Task: estimate the AM05 result for AlH3 (Fd-3m).
Answer: ΔE$_f$ 0.00 eV/atom
Experiment gives it a formation enthalpy of -7.99 kJ/mol (by differential scanning calorimetry).